Calculated properties

[GGA-PBE] Al10 Cu4 Ru1 in R-3m: DOS within ~0.4 eV of E_F = 0.342 states/eV per atom
[GGA-PBE] Nb3MoRu5Co3 in Pmm2, -1% uniaxial strain along [001]: DOS within ~0.4 eV of E_F = 1.100 states/eV per atom, E_strained − E_unstrained = 0.979 meV atom⁻¹, longitudinal stress in uniaxial tension (+) or compression (−) = -1.784 GPa
[r2SCAN+rVV10] Nb4 S6 Se1 Te1 in P3m1 (remark: doubtful): DOS within ~0.4 eV of E_F = 0.700 states/eV per atom
[LDA] C14 ZrMn2 in P63/mmc, no spin: DOS within ~0.4 eV of E_F = 1.382 states/eV per atom
[GGA-PBEsol] C1 W3 in Pnma: DOS within ~0.4 eV of E_F = 0.437 states/eV per atom
[r²SCAN] Mo1 S7 Sn3 Te1 in R3m: DOS within ~0.4 eV of E_F = 0.467 states/eV per atom
[r²SCAN] Cr1 Mo2 N3 in Cmc21, +2.4% biaxial strain in the (001) plane: DOS within ~0.4 eV of E_F = 0.637 states/eV per atom, E_strained − E_unstrained = 18.57 meV atom⁻¹, average in-plane stress (tensile positive) = 12.62 GPa
[r²SCAN] Mo2 Nb1 O8 V1 in Pmmm, at 12 GPa (remark: doubtful): DOS within ~0.4 eV of E_F = 0.545 states/eV per atom
[GGA-PBE] Ta2NbC3 in P-62c, on the lattice of Ta2NbN3: DOS within ~0.4 eV of E_F = 0.565 states/eV per atom
[GGA-PBEsol] ordered PtGe0.125Si0.875 in Cm: DOS within ~0.4 eV of E_F = 0.249 states/eV per atom
[r²SCAN] Mo4 N6 Ru1 Zr1 in P3m1: DOS within ~0.4 eV of E_F = 0.519 states/eV per atom
[GFN1-xTB (tight binding)] Nb1 S2 Se2 W1 in Pm, -1.5% uniaxial strain along [010]: DOS within ~0.4 eV of E_F = 0.527 states/eV per atom
[GGA-PBE] Mo1 N2 Ti1 in P-6m2: DOS within ~0.4 eV of E_F = 0.462 states/eV per atom, degree of spin polarisation around E_F = 3.85 %, largest local magnetic moment (spin contribution) = 0.341 μB, relative energy vs. P63/mmc ordering = -7.156 meV atom⁻¹
[rev-vdW-DF2] Zr3TiN2 in Pm, +2.4% biaxial strain in the (010) plane: DOS within ~0.4 eV of E_F = 0.548 states/eV per atom
[GGA-PBEsol] As1 Br1 V1 in Cmmm, at 3 GPa: DOS within ~0.4 eV of E_F = 0.601 states/eV per atom, largest local magnetic moment (spin contribution) = 1.426 μB
[GGA-PBE] Mg1 Mn2 Se4 in Fd-3m, spins ferromagnetic (remark: doubtful): DOS within ~0.4 eV of E_F = 0.715 states/eV per atom, degree of spin polarisation around E_F = -58.71 %
[GGA-PBEsol] As1 Mg2 O5 in Pnnm (remark: doubtful): DOS within ~0.4 eV of E_F = 0.479 states/eV per atom
[rSCAN] N7 Nb1 Ti4 Zr2 in R-3m, at 6 GPa: DOS within ~0.4 eV of E_F = 0.383 states/eV per atom
[r²SCAN] Ba2 Fe1 O6 Ta1 in P4/mmm, spins ferromagnetic: DOS within ~0.4 eV of E_F = 0.103 states/eV per atom, degree of spin polarisation around E_F = -53.91 %, largest local magnetic moment (spin contribution) = 3.943 μB
[GGA-PBE] HfZr3Cr2N6 in P-3m1, on the lattice of HfZr3Mo2N6 (remark: doubtful): DOS within ~0.4 eV of E_F = 0.785 states/eV per atom
[LAK] Cd1 Fe5 O8 in F-43m: DOS within ~0.4 eV of E_F = 0.330 states/eV per atom, degree of spin polarisation around E_F = -45.21 %, largest local magnetic moment (spin contribution) = 4.016 μB
[GGA-PBE] C7 Ge1 Pb7 Sn1 in P3m1 (remark: doubtful): DOS within ~0.4 eV of E_F = 0.219 states/eV per atom
[GGA-PBEsol] C3 Ta2 in Pnma: DOS within ~0.4 eV of E_F = 0.232 states/eV per atom
[LDA] Ag3 As1 in P63cm, +4.5% biaxial strain in the (0001) plane: DOS within ~0.4 eV of E_F = 0.245 states/eV per atom
[LDA] SrYCoO4 in Cmmm, Amm2 order with 67% unlike pairs (remark: doubtful): DOS within ~0.4 eV of E_F = 0.415 states/eV per atom, degree of spin polarisation around E_F = -35.38 %
[GGA-PBE] C3 Hf1 Mo1 Ta1 in C2/c, -2% uniaxial strain along [010]: DOS within ~0.4 eV of E_F = 0.390 states/eV per atom, E_strained − E_unstrained = 6.698 meV atom⁻¹, longitudinal stress in uniaxial tension (+) or compression (−) = -9.621 GPa
[GGA-PBEsol] Cu1 Mn1 Sb1 in I-4m2: DOS within ~0.4 eV of E_F = 0.331 states/eV per atom, largest local magnetic moment (spin contribution) = 4.194 μB; vs expt.: Cu1 Mn1 Sb1 (F-43m): ordered moment = 3.4 μB (for Mn, 10 K, time-of-flight neutron powder diffraction refinement)
[LDA] C5 Ge1 Si6 in Cm: DOS within ~0.4 eV of E_F = 0.079 states/eV per atom
[r2SCAN+rVV10] Sn2Pt3S2Se8 in P-3m1: DOS within ~0.4 eV of E_F = 0.150 states/eV per atom
[SCAN] Hf1 Mo2 O8 Zr1 in C222: DOS within ~0.4 eV of E_F = 0.235 states/eV per atom, degree of spin polarisation around E_F = 93.84 %, largest local magnetic moment (spin contribution) = 1.781 μB
[WC] Fe2 Se4 Zn1 in Fd-3m (remark: not the ground state): DOS within ~0.4 eV of E_F = 0.931 states/eV per atom, degree of spin polarisation around E_F = -70.76 %, largest local magnetic moment (spin contribution) = 1.020 μB
[GGA-PBE] Co1 Fe3 Ni2 in C2/m, +2% biaxial strain in the (001) plane: DOS within ~0.4 eV of E_F = 0.958 states/eV per atom, degree of spin polarisation around E_F = -45.43 %, largest local magnetic moment (spin contribution) = 2.675 μB, E_strained − E_unstrained = 6.199 meV atom⁻¹, average in-plane stress (tensile positive) = 4.025 GPa